DFT results

ZnCaRb$_{2}$F$_{6}$ (space group P4/mmm, No. 123) by PET-MAD-S 1.6+D3(BJ) (machine-learned potential) -> G$_{H}$ 32.43 GPa, Young's modulus (Voigt–Reuss–Hill average) 83.39 GPa, elastic stiffness coefficient c$_{11}$ 123.5 GPa, elastic stiffness coefficient c$_{12}$ 31.21 GPa, elastic stiffness coefficient c$_{13}$ 35.50 GPa, elastic stiffness coefficient c$_{33}$ 132.2 GPa
α-aluminium fluoride (space group R$\bar{3}$c, No. 167), under an applied pressure of 4 GPa by DFT-PBEsol -> calculated min. direct gap 7.950 eV [measured: AlF3 (R-3c) at ambient pressure: band gap = 11.0 eV (approximate value)]
SnHfPb$_{2}$O$_{6}$ (space group P4/mmm, No. 123) by revPBE (remark: doubtful: it includes the strain energy of another functional's geometry) -> heat of formation -1.80 eV atom⁻¹
ordered GeS$_{0.5}$Se$_{0.5}$ (space group R$\bar{3}$m, No. 166), under an applied pressure of 2 GPa by DFT-PBE -> atomic volume 20.6 Å³/atom
SnRuSr$_{2}$O$_{6}$ (space group C2/m, No. 12), uniaxial strain ε = +3% along [001] by DFT-PBEsol -> near-Fermi-level density of states (DOS, window half-width ≈ 0.2 eV) 0.486 states/eV per atom, DOS spin polarization near E$_{F}$ -99.17 %, largest single-site spin moment (m$_{max}$) 1.332 Bohr magnetons
D022 TaAl3 (space group I4/mmm), at 8 GPa by CHGNet 0.3.0 (machine-learned potential) -> atomic volume 15.0 Å³/atom [measured: TaAl3 (I4/mmm) at ambient pressure: volume = 15.75 Å³/atom (293 K, diffraction)]
Zn$_{3}$Ge$_{2}$ (space group P4/mbm, No. 127), under an applied pressure of 4 GPa by rSCAN -> near-Fermi-level density of states (DOS, window half-width ≈ 0.2 eV) 0.349 states/eV per atom
In$_{6}$PAs$_{3}$Sb$_{2}$ (space group P3m1, No. 156) by PET-MAD-S 1.6 (machine-learned potential) -> elastic stiffness coefficient c$_{44}$ 20.55 GPa, VRH Poisson's ratio 0.304, theoretical Vickers hardness (H$_{v}$, empirical model) 3.514 GPa, polycrystalline longitudinal sound velocity 3.884 km s⁻¹, polycrystalline shear wave velocity 2.061 km s⁻¹, elastic Debye temperature θ$_{D}$ 220.7 K
ordered ZnSn$_{0.5}$Si$_{0.5}$O$_{3}$ (space group R3, No. 146) by MACE-MPA-0 (machine-learned potential) -> frequency of the lowest Γ-point optical mode (negative values denote imaginary frequencies) 95.18 cm⁻¹
Si$_{3}$H (space group P$\bar{3}$m1, No. 164), under biaxial strain of +2% in the (0001) plane, other dimensions fixed by DFT (LDA) -> elastic strain energy 8.649 meV per atom, ⟨σ$_{∥}$⟩ (tension positive) 3.872 GPa
Sn$_{8}$AuPd (space group C222, No. 21), +0.8% (010) biaxial strain by rSCAN (remark: doubtful) -> elastic strain energy 0.970 meV per atom
MgZn4O5 (space group I-4m2) by rigid-ion Morse (force field) (remark: without LO-TO splitting) -> maximum zone-center phonon frequency (no LO-TO splitting) 683 cm⁻¹
InAl$_{2}$Sc$_{3}$N$_{6}$ (space group C2/m, No. 12), -1.5% (001) biaxial strain by DFT-PBEsol -> elastic strain energy 6.988 meV per atom, ⟨σ$_{∥}$⟩ (tension positive) -7.247 GPa
MgZnO2 (space group P3m1), +1.5% biaxial strain in the (0001) plane by DFT (LDA) -> static ε$_{r}$ 7.7
cadmium(II) fluoride (space group P4$_{2}$/mnm, No. 136) by DFT-PBE -> mass per unit volume 5.170 g cm⁻³, average nearest-neighbor distance 2.260 Å, lattice parameter a 5.208 Å, unit cell dimension c 3.562 Å, avg. NN distance at the Cd site (6 neighbors) 2.273 Å [measured: CdF2 (Fm-3m): density = 6.33 g/cm³ (298 K)]
Ru$_{3}$Co (space group R$\bar{3}$m, No. 166) by AM05 (remark: doubtful) -> near-Fermi-level density of states (DOS, window half-width ≈ 0.2 eV) 1.309 states/eV per atom, average band velocity magnitude at E$_{F}$ 4.290 10⁵ m/s
indium bismuthide (space group Pmmn, No. 59), -2% (001) biaxial strain by r2SCAN+D4 -> calculated band gap 0.00 eV
In$_{2}$NAs (space group P3m1, No. 156), +1.5% (0001) biaxial strain by DFT-PBE -> near-Fermi-level density of states (DOS, window half-width ≈ 0.4 eV) 0.144 states/eV per atom, elastic strain energy 3.093 meV per atom, ⟨σ$_{∥}$⟩ (tension positive) 1.613 GPa
HfZrTaNb2N5 (space group Imm2) by SevenNet-l3i5 (machine-learned potential) -> atomic volume 11.4 Å³/atom
RuMo (space group P$\bar{6}$m2, No. 187) by MACE-MPA-0 (machine-learned potential) -> frequency of the lowest Γ-point optical mode (negative values denote imaginary frequencies) 88.34 cm⁻¹
lanthanum lutetium oxide (space group P3m1, No. 156), under an applied pressure of 4 GPa by DFT-PBE -> static ε$_{r}$ 21.2 [measured: LaLuO3 (perovskite, Pnma) at ambient pressure: static permittivity = 22 (single crystal)]
antimony oxysulfide, atomically thin sheet, +4.8% in-plane uniaxial strain perpendicular to the shortest lattice vector, other dimensions fixed by DFT-HSE06 -> ionization potential 5.95 eV
IrLi (space group P$\bar{6}$m2, No. 187), [0001]–[11$\bar{2}$0] shear strain: +2.25% by LDA (VWN) (remark: doubtful) -> average band velocity magnitude at E$_{F}$ 5.089 10⁵ m/s
CrNb$_{2}$N$_{3}$ (space group P$\bar{6}$m2, No. 187) by PET-OMat-S (machine-learned potential) (remark: without LO-TO splitting) -> maximum zone-center phonon frequency (no LO-TO splitting) 658 cm⁻¹